1. orthorhombic LaTa3O9 [Pmma]: derived from HSE06, and from the study of self-trapping (r²SCAN, with the carrier's self-interaction removed), with any spin-orbit correction computed bandgap with any SOC correction, minus the depth of the hole polaron level 1.75 eV
2. Ti3Si5O16 [P1]: r²SCANh crystal density 3.20 g/cm^3
3. orthorhombic lanthanum tantalate (LaTaO4) [Pbcm]: DFT (r2SCAN) volume 13.8 Å3/atom; vs experiment: LaTaO4 (Cmc21): volume 13.72 Å³/atom (diffraction)
4. cubic Co3PtC [Pm-3m]: DFT (r2SCAN) crystal density 11.57 g/cm^3, energy relative to competing phases 237 meV/atom, cohesive energy per atom 5.35 eV/atom, Fermi-level density of states 0.51 per eV per atom
5. monoclinic Ga2AlRhO6 [P21/m]: hybrid DFT (HSE06) net magnetic moment μ 0.00 μ_B/atom
6. rhombohedral barium orthovanadate (Ba3V2O8) [R-3m]: DFT (r2SCAN) formation enthalpy -3.16 eV/atom
7. rhombohedral K2Y3BO4N2 [R-3m]: r²SCAN0 computed VBM–CBM gap 5.45 eV
8. orthorhombic Lu3GeSi4 [Imma]: DFT (r2SCAN) volume 18.7 Å3/atom
9. ScPt2 [I41/amd], (001) surface: DFT (r2SCAN) work function 4.48 eV
10. orthorhombic DyAl3C3 [Pnma]: r²SCAN+rVV10 bulk modulus B 170 GPa
11. rhombohedral Si5As6O25 [R3]: DFT (r2SCAN) r2SCAN electronic dielectric constant 2.76
12. triclinic Mn2O2(SeO3) [P-1]: r²SCAN+U+rVV10 computed minimum direct band gap 1.77 eV